## Ca2PtO4 in Cmmm, No. 65, neutral V_O (4-fold site), cell size N_atoms = 28
hybrid DFT (HSE06) results
remark: doubtful
theoretical widest gap near the Fermi level: 1.855 eV

## HgZnSSe in P2221, No. 17, In_Hg, 1 in every 8 substituted
hybrid DFT (HSE06) results
theoretical widest gap near the Fermi level: 1.075 eV
theoretical gap between filled and empty levels: 0.000 eV

## Al6Ge5 in R-3c, No. 167, Mg_Al, 1 in every 24 substituted
rev-vdW-DF2 results
theoretical widest gap near the Fermi level: 0.282 eV
theoretical gap between filled and empty levels: 0.000 eV

## β-AgAlO2
DD-r²SCANH results
theoretical widest gap near the Fermi level: 3.526 eV
theoretical gap between filled and empty levels: 3.526 eV
lab value: band gap = 2.95 eV (powder)

## YSc4In3N8 in Pm, No. 6
AM05 results
theoretical widest gap near the Fermi level: 1.091 eV
theoretical gap between filled and empty levels: 1.091 eV

## Li3BiO4 in P2/c, No. 13, F_O (6-fold site), 4.17% F doping
hybrid DFT (HSE06) results
theoretical widest gap near the Fermi level: 1.407 eV
theoretical gap between filled and empty levels: 1.142 eV
net spin moment of the cell: 1 μB
largest spin moment on one atom: 0.238 μB

## Sb2Se2Te in R-3m, No. 166
B3PW91 results
theoretical widest gap near the Fermi level: 1.096 eV
theoretical gap between filled and empty levels: 1.096 eV

## ordered CdS0.625Te0.375 in Cm, No. 8, P_S (site 5 of 5), 1 in every 10 substituted
hybrid DFT (HSE06) results
theoretical widest gap near the Fermi level: 1.077 eV
theoretical gap between filled and empty levels: 0.000 eV

## In5GaP5As in Cm, No. 8
hybrid DFT (HSE06) results
theoretical widest gap near the Fermi level: 1.256 eV
theoretical gap between filled and empty levels: 1.256 eV

## tetragonal BaWO4, neutral F_i, cell size N_atoms = 24
hybrid DFT (HSE06) results
theoretical widest gap near the Fermi level: 2.910 eV
theoretical gap between filled and empty levels: 2.835 eV
net spin moment of the cell: 1 μB
largest spin moment on one atom: 0.584 μB

## Ta2VO6 in P42/mnm, No. 136, Co_Ta, 1 in every 8 substituted
hybrid DFT (HSE06) results
remark: not the ground state
theoretical widest gap near the Fermi level: 1.512 eV
theoretical gap between filled and empty levels: 0.000 eV
net spin moment of the cell: 12 μB
largest spin moment on one atom: 2.692 μB

## Ba3W2O9 in R-3c, No. 167, Zn_W, 1 in every 4 substituted
hybrid DFT (HSE06) results
theoretical widest gap near the Fermi level: 2.186 eV
theoretical gap between filled and empty levels: 0.753 eV
net spin moment of the cell: 4 μB
largest spin moment on one atom: 0.700 μB

## Cd5HgSe3Te3 in P3m1, I substituting for Se (site 1 of 3), 1 in 9
hybrid DFT (HSE06) results
theoretical widest gap near the Fermi level: 0.433 eV
theoretical gap between filled and empty levels: 0.000 eV

## hexagonal YInO3 in P63cm, No. 185, vanadium-for-In substitution, 1 in every 6 substituted
RS-DDH results
theoretical widest gap near the Fermi level: 2.764 eV
theoretical gap between filled and empty levels: 2.764 eV
net spin moment of the cell: 2 μB
largest spin moment on one atom: 1.633 μB
lab value: undoped YInO3 (P63cm): band gap = 3.8 eV (powder, diffuse reflectance edge)

## Na3LuCl6 in R-3, No. 148
vdW-DF-C09 results
theoretical widest gap near the Fermi level: 5.456 eV
theoretical gap between filled and empty levels: 5.456 eV

## Cd6S5Se in P31m, No. 157, neutral V_S (site 2 of 2), cell size N_atoms = 36
DFT (PBEsol) results
theoretical widest gap near the Fermi level: 1.639 eV
theoretical gap between filled and empty levels: 1.639 eV

## Ba3CaGe2O8 in P-3m1, Cl substituting for O (2-fold site), 1 in 16
GW (G0W0 from r²SCAN) results
remark: doubtful
theoretical widest gap near the Fermi level: 2.601 eV

## PbSnS2 in P-1, Sb substituting for Sn, 1 in 8
DFT (r2SCAN) results
remark: doubtful: the cells may differ in a second way, such as a distortion that only some of them made, so their differences needn't come from the stated change
theoretical widest gap near the Fermi level: 0.427 eV
lab value: undoped PbSnS2 (Pnma): optical gap = 1.05 eV

## CdZn3SnO6 in R3m, No. 160, neutral Cd_Zn (site 3 of 3), cell size N_atoms = 33
hybrid DFT (HSE06) results
theoretical widest gap near the Fermi level: 0.600 eV
theoretical gap between filled and empty levels: 0.600 eV

## FrK3Cl4 in Cmmm, No. 65, Ba_K (site 1 of 2), 1 in every 12 substituted
hybrid DFT (HSE06) results
theoretical widest gap near the Fermi level: 5.668 eV
theoretical gap between filled and empty levels: 0.000 eV

## ordered Mg0.25Cd0.75Se in P3m1, No. 156, Sb_Se (site 1 of 4), 1 in every 16 substituted
AM05 results
remark: doubtful: the moment doesn't fit the electron count, so bands are partly filled on this k-mesh
theoretical widest gap near the Fermi level: 0.306 eV
theoretical gap between filled and empty levels: 0.000 eV

## ordered Ga0.25Al0.75As in P3m1, No. 156, Sn_Ga (site 2 of 2), 12.5% Sn doping
AM05 results
theoretical widest gap near the Fermi level: 0.715 eV
theoretical gap between filled and empty levels: 0.000 eV
lab value: undoped Ga0.25Al0.75As (alloy, F-43m): band gap = 2.0 eV (300 K, indirect, Schottky barrier photoresponse)

## MgCdZn4O6 in P3, neutral O vacancy (next to 1 Cd, 1 Mg and 2 Zn), 36-atom cell
DD-PBE0 results
theoretical widest gap near the Fermi level: 3.121 eV
theoretical gap between filled and empty levels: 3.121 eV

## Cs2HgClBr3 in Immm, No. 71, neutral Hg_i, cell size N_atoms = 35
DD-r²SCANH results
theoretical widest gap near the Fermi level: 3.013 eV
theoretical gap between filled and empty levels: 3.013 eV